Simulation summary

compound  space group  system  lab value  theory  result
CrFeS3  Pnma  -  -  r2SCAN+rVV10  crystallographic density Dx 3.72 g/cm^3; decomposition energy (negative if stable) 85 meV/atom; cohesive energy Ec 4.32 eV/atom
magnesium bismuthate  P-31m  spin-restricted  -  r2SCANh  E_f -1.24 eV/atom
Pt2SeS  P-4m2  -  -  HSE06  calculated direct band gap 1.47 eV
cesium uranate  I4/mmm  -  -  r²SCAN  ε∞ (r2SCAN) 3.80
orthorhombic barium cerate  Pnma  -  volume 16.92 Å³/atom (diffraction)  r²SCAN  mean atomic volume 17.1 Å³/atom
protactinium pentafluoride  I4/m  -  PaF5 (tetragonal, I-42d): density 6.28 g/cm³  r2SCAN+rVV10  crystallographic density Dx 6.00 g/cm^3; decomposition energy (negative if stable) 12 meV/atom; cohesive energy Ec 5.86 eV/atom
HfRbFrF6  P6_3mc  -  -  DD-r2SCANH with spin-orbit coupling  smallest vertical gap relative to the band gap Eg, both from DD-r2SCANH 0.00 eV
VP2O7  P-1  -  -  PBE  net magnetic moment μ 0.10 μB/atom
Ga3Ag5Mg2  R-3m  -  -  PBE  crystallographic density Dx 7.21 g/cm^3; cohesive energy Ec 2.46 eV/atom; D(EF) 0.30 per eV per atom
beryllium diphosphide  Pna2_1  -  -  HSEsol  net magnetic moment μ 0.00 μB/atom
ZrBeN2  Pnma  -  -  the RPA on the volume (on PBEsol's orbitals)  RPA atomic volume 10.46 Å³/atom
ilmenite-type NiMnO3  R-3  -  -  r2SCAN+U fit to orders, mean field  MFA Curie temperature from a fit to different magnetic orderings 307 K
Ti2SF  P-6m2  -  -  PBE  modulus of rigidity 41 GPa; elastic modulus 109 GPa
GaPd2Y  Pnma  -  -  PBE  mean atomic volume 18.6 Å³/atom
HgAg2P2  C2/m  -  -  r2SCAN+rVV10  modulus of rigidity 16.5 GPa; elastic modulus 46.3 GPa
W3Se2Br12  C2/m  -  -  HSE06  calculated energy gap 1.35 eV